Calculated properties

GGA-PBE run on LiInBr2 (P4/mmm) finished: density = 4.332 g/cm³, mean distance to the nearest neighbour = 3.246 Å, lattice constant a = 3.712 Å, lattice constant c = 23.50 Å, mean distance from the In site to its first shell of neighbours = 3.563 Å
GGA-PBEsol run on C15 ZrNi2, at 6 GPa finished: lattice constant a = 6.802 Å, density = 8.805 g/cm³, mean distance to the nearest neighbour = 2.543 Å, shortest distance from Zr to its first shell of neighbours = 2.820 Å, longest distance from Zr to its first shell of neighbours = 2.945 Å, change in volume = -3.075 %; vs experiment: ZrNi2 (C15, Fd-3m) at ambient pressure: a = 6.902 Å (X-ray diffraction)
PBE+D3(BJ) run on Zn4S3O (Cm), ε_biax = -2.4% in the (010) plane finished: hole mass (harmonic mean over directions) = 0.403 m_e, energy relative to the unstrained cell = 8.437 meV/atom, mean in-plane stress, positive in tension = -3.092 GPa
r²SCAN run on ordered Cd0.5Zn0.5O (P-4m2), ε_biax = -1% in the (100) plane finished: calculated band gap = 0.37 eV
GGA-PBE run on PtNiSi2 (Pmc21), -3% uniaxial strain along [001] finished: lattice constant a = 3.522 Å, lattice constant b = 5.897 Å, lattice constant c = 5.245 Å, density = 9.449 g/cm³, mean distance to the nearest neighbour = 2.335 Å, shortest distance from Ni to its first shell of neighbours = 2.317 Å
GGA-PBE run on Mg5CdO6 (C2/m) finished: calculated smallest direct gap = 2.958 eV
SevenNet-0 (machine-learned potential) run on PtPb4 (P4/nbm), ε_biax = -1.5% in the (100) plane finished: energy relative to the unstrained cell = 2.377 meV/atom, mean in-plane stress, positive in tension = -0.877 GPa
GGA-PBE run on Rb2PtSi2 (P-3m1) (remark: doubtful: the gap is so narrow that the bands may be crossed or inverted) finished: calculated smallest direct gap = 0.188 eV
GGA-PBEsol run on ThB12 (Fm-3m) finished: lowest optical phonon at the zone centre (negative if imaginary) = 252.5 cm⁻¹
GGA-PBE run on Pb3NSb (Pm-3m) finished: lowest optical phonon at the zone centre (negative if imaginary) = -213.6 cm⁻¹
GGA-PBE run on CaPt5 (P6/mmm) finished: volume = 18.7 Å³/atom
r2SCAN+rVV10 run on ordered Cd0.5Zn0.5SnO2 (P4mm), at 2 GPa finished: volume = 14.3 Å³/atom
HSE06@PBE run on AlOI (Pmmn) finished: calculated band gap = 3.06 eV
PET-OMat-S (machine-learned potential) run on rutile GeO2 (P4_2/mnm), at 5 GPa finished: volume = 9.5 Å³/atom; vs experiment: GeO2 (P42/mnm) at ambient pressure: volume 9.26 Å³/atom (diffraction)
GW (G₀W₀@PBE) run on ordered Hg0.5Zn0.5S (P3m1), uniaxially strained by +1.6% along [0001] finished: calculated band gap = 0.82 eV
GGA-PBE run on ordered Mg0.5Cd0.5S0.75Se0.25 (Cmmm) finished: longest distance from Cd to its first shell of neighbours = 2.756 Å
GGA-PBE run on ordered ScIn0.5Ga0.5O3 (Cm), uniaxially strained by +1.5% along [010] (remark: doubtful) finished: hole mass (harmonic mean over directions) = 1.657 m_e
GFN1-xTB (tight binding) run on Ga5InN6 (P3m1), ε_biax = -0.5% in the (0001) plane finished: energy relative to the unstrained cell = 0.421 meV/atom, mean in-plane stress, positive in tension = -0.991 GPa
HSE run on ordered ScGa0.5Al0.5O3 (P-6m2), ε_biax = -2% in the (0001) plane finished: calculated band gap = 5.33 eV
PET-OMat-S (machine-learned potential) run on ordered Cd0.25Hg0.25Zn0.5S (P1), P1 atomic arrangement with 54% mixed pairs finished: volume = 23.2 Å³/atom
revPBE run on GaTiO3 (Pm-3m) finished: formation energy = -1.74 eV/atom
GGA-PBEsol run on CdMg2Sn (F-43m) finished: density = 5.100 g/cm³, mean distance to the nearest neighbour = 3.093 Å, lattice constant a = 7.142 Å, mean distance from the Mg site to its 8 nearest neighbours = 3.093 Å
AM05 run on PtIrSi (Pm) (remark: doubtful: it includes the strain energy of another functional's geometry) finished: formation energy = -0.52 eV/atom
GGA-PBE run on InSb-I, uniaxially strained by +1% along [001] finished: density = 5.427 g/cm³, mean distance to the nearest neighbour = 2.865 Å, shortest distance from Sb to its first shell of neighbours = 2.865 Å, longest distance from Sb to its first shell of neighbours = 2.865 Å, mean transverse strain = -0.342 %; vs experiment: unstrained InSb (cubic, F-43m): density 5.775 g/cm³ (300 K)